Computed values

| Compound | Space group | Method | Static permittivity | measured |
|---|---|---|---|---|
| cubic Lu2Si2O7 (lutetium pyrosilicate) | #227 | DFT-r2SCAN | 17.7 | - |
| monoclinic ordered Hf0.5Zr0.5O2 | #14 | DFT-r2SCAN | 22.3 | Hf0.5Zr0.5O2 (orthorhombic Pca2_1 (ferroelectric), Pca21): static permittivity = 32 (film, 10 nm, 300 K, capacitance-electric field measurement) |
| orthorhombic Sc2GeO5 | #63 | DFT-r2SCAN | 13.7 | - |
| Mg2Te3O8 | C2/c | DFT-r2SCAN | 14.9 | - |